Formula  Space group  Case  Functional  Remark  Average volume per atom [Å³/atom]  observed
Hg2STe  P3m1  -  PET-MAD-S 1.6 (machine-learned potential)  -  31  -
Na2S (sodium sulfide)  P63/mmc  -  GGA-PBE  -  21  Na2S (Fm-3m): volume = 23.39 Å³/atom (diffraction)
Cd2Zn6S7Se  Cm  (010) in-plane biaxial strain of +1.5%  PET-MAD-S 1.6 (machine-learned potential)  -  22  -
K2PtH6  Fm-3m  -  AM05  -  15  -
Zr3VN4 (zirconium vanadium nitride)  Pm-3m  (001) in-plane biaxial strain of +0.5%  SevenNet-l3i5 (machine-learned potential)  -  12  -
AlGe2TaO6  Fm-3m  -  GGA-PBEsol  -  11  -
Fe3Au3O8  R32  -  GGA-PBEsol  -  12  -
SrZn2As2 (strontium zinc arsenide)  P-3m1  -  GGA-PBE  -  23  -
Ag-Cu-Sn compound Ag5CuSn2  Pm  -  r²SCAN  -  18  -
YNbO4 (yttrium niobium oxide)  P-4m2  -  GGA-PBEsol  -  11  YNbO4 (C2/c): volume = 12.22 Å³/atom (diffraction)
YSc3Al3N7 (yttrium scandium aluminum nitride)  R3m  -  PET-MAD-S 1.6 (machine-learned potential)  -  10  -
ScPb2TaO6  Amm2  -  SevenNet-l3i5 (machine-learned potential)  -  14  -
willemite-II Si3N4  I-43d  +3% biaxial strain in the (001) plane  PET-OMAD-S+D3(BJ) (machine-learned potential)  -  10  unstrained Si3N4 (P63/m): volume = 10.39 Å³/atom (200 K, diffraction)
HfSnSO  P3m1  -  SevenNet-0 (machine-learned potential)  doubtful: it relaxed to a cell whose proportions differ from the given one's by over 8%  20  -
wurtzite InP  P63mc  +3% uniaxial strain along [0001]  r²SCAN  -  26  unstrained InP (F-43m): volume = 25.41 Å³/atom (diffraction)
Ba3SeTe2  P-6m2  -  rev-vdW-DF2  -  41  -
Sr2HfTiO6 (strontium hafnium titanium oxide)  Amm2  [100] axis strained uniaxially by -1.2%  MACE-MPA-0 (machine-learned potential)  -  13  -
TiMo3N4 (titanium molybdenum nitride)  P-6m2  (11-20) in-plane biaxial strain of +1%  GGA-PBE  -  10  -
Na2TaBiO6 (sodium tantalum bismuth oxide)  P4/mmm  -  MACE-MPA-0 (machine-learned potential)  -  14  -
HfTi5N6 (hafnium titanium nitride)  P-6m2  -  GGA-PBE  -  10  -
BaHgO2 (barium mercury oxide)  R-3m  -  AM05  -  24  BaHgO2 (P6322): volume = 20.59 Å³/atom (diffraction)
FePO3  R3m  -1.5% biaxial strain in the (0001) plane  PET-OMat-S (machine-learned potential)  -  13  -
ScGaN2 (scandium gallium nitride)  R-3m  -  SevenNet-0 (machine-learned potential)  -  11  -
white tin (Sn)  -  [110] axis strained uniaxially by -2.4%  GGA-PBEsol  -  27  unstrained Sn (I41/amd): volume = 27.06 Å³/atom (298 K, diffraction)
Y2AlBN4  Cm  under 10 GPa pressure  r²SCAN  -  12  -
NbRu3O8 (niobium ruthenium oxide)  Cmmm  [100] axis strained uniaxially by -1.5%  GFN1-xTB (tight binding)  doubtful: it relaxed to a cell whose proportions differ from the given one's by over 8%  11  -
HgZnS2 (mercury zinc sulfide)  P3m1  (10-10) in-plane biaxial strain of +1%  PBE+D3(BJ)  -  23  -
MnSiN2  Pna21  -  SevenNet-0 (machine-learned potential)  -  11  volume = 10.83 Å³/atom (diffraction)
SnSiO4  C2221  (001) in-plane biaxial strain of +2%  GGA-PBEsol  -  17  -
1T-PdTe2  -  [1-100] axis strained uniaxially by -1%  GGA-PBEsol  -  24  unstrained PdTe2 (P-3m1): volume = 23.90 Å³/atom (113 K, diffraction)
CdSnO3 (cadmium tin oxide)  Cm  -  MACE-MPA-0 (machine-learned potential)  -  13  -
Y2Al3BN6  Cm  -  r²SCAN  -  12  -